orthorhombic dilithium cuprate (Immm); DFT-r2SCAN; volume 9.7 Å³ per atom [measured: volume = 9.62 Å³/atom (diffraction)]
Pb2STe (P4/nmm), at 1.5 GPa; DFT-r2SCAN; volume 30.1 Å³ per atom
tetragonal lanthanum scandium oxide (I4/mcm), under an applied pressure of 7.5 GPa; DFT-PBEsol; volume 12.4 Å³ per atom [measured: LaScO3 (Pnma) at ambient pressure: volume = 13.31 Å³/atom (diffraction)]
orthorhombic DyMnC4 (Pbam); DFT-PBE; volume 9.2 Å³ per atom
orthorhombic VTi3Si2Ge2 (Pmmm); DFT-PBE; volume 15.1 Å³ per atom
cubic Ba2ZrTiO6 (Fm-3m); LAK; volume 14.1 Å³ per atom
body-centered cubic elemental silver; DFT-PBE; volume 18.0 Å³ per atom [measured: Ag (Fm-3m): volume = 17.05 Å³/atom (293 K, diffraction)]
rhombohedral CdTiPAs (R3m); PET-MAD-S 1.6 (machine-learned potential); volume 24.7 Å³ per atom
trigonal Hg2STe (P3m1), (0001)-plane biaxial strain: +1%; Stillinger-Weber (force field); volume 29.3 Å³ per atom
cubic HfCo2 (Fd-3m), (001)-plane biaxial strain: -1%; MACE-MPA-0 (machine-learned potential); volume 13.5 Å³ per atom [measured: unstrained HfCo2 (Fd-3m): volume = 13.68 Å³/atom (diffraction)]
orthorhombic SmTiCo11 (Imm2); DFT-PBE; volume 12.6 Å³ per atom
tetragonal KLi2BN2 (I4/mmm), (110)-plane biaxial strain: +1.5%; DFT (LDA); volume 11.3 Å³ per atom
rhombohedral magnesium germanium nitride (R3m), (0001)-plane biaxial strain: +1.5%; DFT-PBE; volume 12.9 Å³ per atom
Fe2AlO4 spinel; DFT-PBEsol; volume 10.0 Å³ per atom
hexagonal AlB7N8 (P-6m2), under an applied pressure of 1 GPa; r2SCAN+D3(BJ); volume 9.5 Å³ per atom
monoclinic Mo3CrN4 (C2/m); PET-OMat-S (machine-learned potential); volume 9.7 Å³ per atom